At the DFT-r2SCAN level, sodium osmium fluoride (Na2OsF7) in No. 2 shows a density of 3.97 g/cm³, an energy above competing phases of 44 meV/atom and a cohesive energy of 4.07 eV/atom.
According to DFT-r2SCAN, the (111) face of lanthanum rhodium antimonide (La3Rh3Sb4) in No. 220 has a surface energy of 0.92 J/m2.
At the r2SCAN+rVV10 level, the (21-30) face of wurtzite MgTe shows a surface energy of 0.44 J/m2.
At the DFT-r2SCAN level, the Ti-Nb-Fe-Sn compound Ti3NbFe8Sn4 in No. 221 shows a shear modulus of 80 GPa and a Young's modulus of 202 GPa.
At the DFT-PBEsol level, the La-Y-Co-Ru compound LaYCo2Ru2 in No. 115 (remark: the magnetic order is undecided) shows a net magnetic moment of 0.00 μB/atom.
According to DFT-r2SCAN, K3CoTa4Si2O17 in C2/m has a bulk modulus of 222 GPa.
At the DFT-r2SCAN level, titanium niobium carbide (Ti2Nb3C) in No. 5 shows a density of 6.88 g/cm³, an energy above competing phases of 22 meV/atom, a cohesive energy of 6.40 eV/atom and a states at Fermi level of 0.99 per eV per atom.
At the DFT-r2SCAN level, manganese nitride (Mn3N) in No. 115 shows a net magnetic moment of 0.00 μB/atom.
According to r2SCAN+rVV10, Y2C3Sb in P21/c has a density of 5.13 g/cm³, an energy above competing phases of 93 meV/atom, a cohesive energy of 6.36 eV/atom and a states at Fermi level of 0.23 per eV per atom.
According to DFT-r2SCAN, indium tantalum oxide (In2TaO5) in No. 2 has a formation energy of -2.30 eV/atom.
At the DFT-r2SCAN level, the Fe-Rh-In compound Fe3Rh4In in No. 229 shows a net magnetic moment of 1.67 μB/atom.
According to r2SCAN+U, CoO in P42/mmc has a largest atomic moment of 2.50 μB, a magnetisation of 0.00 T and a lead of parallel spins over the best other order of -71 meV per magnetic atom. Experiment gives CoO (NaCl type, Fm-3m) an ordered moment of 3.8 μB (for Co, extrapolated to 0 K).
According to r2SCAN+U, iron chromium oxide (FeCr2O4) in No. 141 has a largest atomic moment of 3.32 μB, a magnetisation of 0.31 T and a lead of parallel spins over the best other order of -38 meV per magnetic atom. In the lab, FeCr2O4 (spinel, Fd-3m) shows a saturation moment per atom of 0.12 μB (4.2 K, at 10 kOe).
According to r2SCAN+U, Ni3SiO5 in Pnma has a formation energy of -1.81 eV/atom.
At the r2SCAN+rVV10 level, Al2(CN2)3 in No. 167 shows a formation energy of -0.57 eV/atom.
According to r2SCAN+rVV10, zirconium molybdenum oxide (ZrMo2O7) in No. 14 has a volume of 11.9 Å³/atom.
At the r2SCAN+rVV10 level, the (111) face of Tl3CuTeSe in No. 199 (remark: perhaps lowered by a distortion) shows a surface energy of 0.20 J/m2.
According to DFT-r2SCAN, the Nb-In-Bi compound Nb3InBi in No. 129 has a density of 9.22 g/cm³, an energy above competing phases of 28 meV/atom, a cohesive energy of 4.85 eV/atom and a states at Fermi level of 0.67 per eV per atom.
According to DFT-r2SCAN, strontium ruthenium hydride (Sr2RuH6) in No. 225 has an energy to give off H2 of 2.10 eV per molecule and a mass that the first step gives off as H2 of 2.14 %.
According to DFT-r2SCAN, zinc scandium sulfide (ZnSc2S4) in No. 74 has a calculated band gap of 1.47 eV. When ZnSc2S4 (spinel, Fd-3m) is measured, the optical gap is 2.1 eV (optical absorption).
According to the RPA on a reaction (on r2SCAN's orbitals), the Hf-Rh-Zn compound HfRh6Zn5 in No. 65 has an energy to give off solid Zn by the RPA of 0.88 eV per Zn atom.
At the DFT-r2SCAN level, A15 V3Pt shows a volume of 13.8 Å³/atom. Experimentally, V3Pt (Pm-3n) has a volume of 13.89 Å³/atom (diffraction).
According to DFT-HSE06, TlMg2OsO6 in R3 has a formation energy of -1.60 eV/atom.
According to DFT-r2SCAN, the (11-20) face of Fe-Ru-Pd compound Fe4Ru3Pd in No. 187 has a work function of 4.29 eV.